Calculated properties

hybrid DFT (HSE06) predicts that AuZr3Hf3Sb2 (P31m, trigonal) has an average DOS within approximately ±0.4 eV of the Fermi level of 0.450 states/eV per atom.
DFT (r2SCAN) gives ZrTi2Pd3GeSi2 (Cm) a calculated density of 6.674 g/cc, a ⟨dNN⟩ of 2.527 Å, a lattice parameter along the a axis of 13.95 Å, a b lattice parameter of 4.205 Å, a cell parameter along the c axis of 5.956 Å and a β (conventional cell) of 115.3 °.
r2SCAN+D3(BJ) predicts that Ti substituting for Ba in BaZrO3 (I4/mcm) (1 in 6) has a calculated maximum gap around the Fermi energy of 2.725 eV and a calculated energy gap between occupied and unoccupied states of 0.695 eV. As measured, undoped BaZrO3 (cubic perovskite, Pm-3m) has a band gap of 5.3 eV.
DFT (PBEsol) predicts that Pd5ZrSc4(1 0 1) surface (P4/mmm, tetragonal) (film 9.5 angstroms in thickness) has an average DOS within approximately ±0.2 eV of the Fermi level of 0.813 states/eV per atom.
DFT (r2SCAN) gives Ca_Sr (18-fold site) in Al8InSr5 (R-3m, rhombohedral) (1 out of 20) a lattice parameter along the a axis of 5.876 Å, a cell parameter along the c axis of 35.99 Å, an average of the 18 shortest interatomic distances from the doping site of 3.811 Å and a ΔV/V (per-atom volumes) of -0.408 %.
hybrid DFT (HSE06) predicts that Hg4CdTe5(1 0 0) surface (Imm2, orthorhombic) (film 4.6 angstroms in thickness) has an electron affinity χ of 3.5 eV.
HSE06+D3(BJ) gives NbTeSe (Cm, monoclinic) a calculated band gap of 0.0 eV.
optB86b-vdW predicts that Sn4Ni3 (R-3m, rhombohedral) (remark: doubtful: it includes the strain energy of another functional's geometry) has a formation energy from the elements of -0.3 eV atom⁻¹. In experiments on Sn4Ni3 (phase not stated), the formation enthalpy is -168 kJ/mol (298 K, nominal composition Ni0.42Sn0.58, tin solution calorimetry).
hybrid DFT (HSE06) gives palmierite-type V2Sr3O8 a lattice parameter along the a axis of 5.635 Å and a cell parameter along the c axis of 20.02 Å. In the lab, V2Sr3O8 (R-3m) shows a = 5.62, c = 20.113 Å (powder, 295 K, X-ray diffraction).
N12-SX gives MgHgS2 (Cm) a calculated maximum gap around the Fermi energy of 2.150 eV and a calculated energy gap between occupied and unoccupied states of 2.150 eV.
hybrid DFT (HSE06) gives Va_Pt^0 (site 2 of 4) in Pt9Mg2Sb (P4/mmm, tetragonal) (24-atom supercell, elemental reference states) (remark: doubtful: it includes the strain energy of another functional's geometry) a defect formation enthalpy ΔHf of 1.6 eV.
DFT (LDA) gives a neutral S-on-Se antisite in NaSeAsS (Cc) (32-atom cell) a calculated maximum gap around the Fermi energy of 1.121 eV and a calculated energy gap between occupied and unoccupied states of 1.121 eV.